[DFT-PBE] hafnium silicate in No. 216 (remark: doubtful): mh* (harmonic average over directions) = 1.980 mₑ
[r²SCAN+rVV10] Al₂ScLuO₆ in No. 123: mh* (harmonic average over directions) = 0.697 mₑ
[DFT-PBEsol] KLaAu4O8 in I-4 (remark: doubtful): mh* (harmonic average over directions) = 2.478 mₑ
[DFT (r2SCAN)] MgCu2SiSe4 in Pmn21, -3% uniaxial strain along [100]: mh* (harmonic average over directions) = 0.542 mₑ, strain energy per atom = 4.589 meV atom⁻¹, axial stress under uniaxial loading (tensile positive) = -2.174 GPa
[DFT-PBEsol] Ba2SnTiO6 in P4/mmm, at 2 GPa (remark: doubtful): mh* (harmonic average over directions) = 1.144 mₑ
[mBJ] Cd3Zn2S3Se2 in R3m: mh* (harmonic average over directions) = 0.482 mₑ
[DFT (LDA)] 2H-tungsten diselenide in No. 194, +1.5% equibiaxial strain in (0001), other strain components zero: mh* (harmonic average over directions) = 0.769 mₑ [experiment: WSe2 (1H monolayer, P63/mmc): hole mass 0.4 m_e (monolayer, doped, scanning SET compressibility)]
[GFN1-xTB (tight binding)] ordered W₀.₅Mo₀.₅Se₂, two-dimensional (2D) nanosheet, in-plane strain: +1%, biaxial: mh* (harmonic average over directions) = 0.949 mₑ, strain energy per atom = 2.097 meV atom⁻¹, mean in-plane stress (σxx + σyy)/2 (negative in compression) = 1.037 N/m
[optB88-vdW] Mg5S2Se2Te in I-4m2: mh* (harmonic average over directions) = 0.699 mₑ, G_Hill = 15.49 GPa, VRH Young's modulus = 41.74 GPa, elastic constant C11 = 74.36 GPa, elastic constant C12 = 26.96 GPa
[DFT (r2SCAN)] AlSi₂NbO₈ in No. 119: mh* (harmonic average over directions) = 1.844 mₑ
[DFT (r2SCAN)] GaAlN2 in P3m1, -1.6% biaxial strain in the (0001) plane: mh* (harmonic average over directions) = 0.680 mₑ, strain energy per atom = 8.700 meV atom⁻¹, direction-averaged in-plane stress σip (positive for tension) = -7.910 GPa
[DFT (r2SCAN)] AlLuSc₂O₆ in No. 146: mh* (harmonic average over directions) = 1.998 mₑ
[GLLB-SC] ScGe₂SbTe₅ in No. 156: mh* (harmonic average over directions) = 0.170 mₑ
[vdW-DF-C09] ScGaO3 in R3c: mh* (harmonic average over directions) = 1.957 mₑ
[DFT (LDA)] CdZnS2 in P3m1: mh* (harmonic average over directions) = 0.358 mₑ
[DFT (LDA)] Al₃In₂As₄Sb in No. 160 (remark: doubtful: the gap is so narrow that the bands may be inverted): mh* (harmonic average over directions) = 0.106 mₑ
[GFN1-xTB (tight binding)] ordered W₀.₂₅Mo₀.₇₅S₂ in No. 187: mh* (harmonic average over directions) = 1.001 mₑ
[rev-vdW-DF2] CrHg₂O₄ in No. 15, in the Hg₂MoO₄ lattice: mh* (harmonic average over directions) = 0.620 mₑ
[PBE+U] ordered Hg₀.₅Zn₀.₅S in No. 186, at a pressure of 4.5 GPa: mh* (harmonic average over directions) = 0.274 mₑ
[LDA (VWN)] 2H-CuAlO₂ in No. 194, at a pressure of 3 GPa (remark: doubtful): mh* (harmonic average over directions) = 4.508 mₑ [experiment: CuAlO2 (delafossite 3R, R-3m) at ambient pressure: hole mass 0.9 m_e (single crystal, in the basal plane, 300 K, ARPES)]
[DFT-PBEsol] ZnMgSiO₄ in No. 24, strained +3% in shear between [010] and [100] (remark: doubtful): mh* (harmonic average over directions) = 2.977 mₑ
[DFT-PBEsol] MgCd5Se3Te3 in P3m1: mh* (harmonic average over directions) = 0.179 mₑ
[revPBE] ordered Si₀.₅Ge₀.₅ in No. 166, uniaxial [0001] strain of +1.5%: mh* (harmonic average over directions) = 0.154 mₑ
[PBE+D3(BJ)] Al₂GaInO₆ in No. 146 (remark: doubtful): mh* (harmonic average over directions) = 1.658 mₑ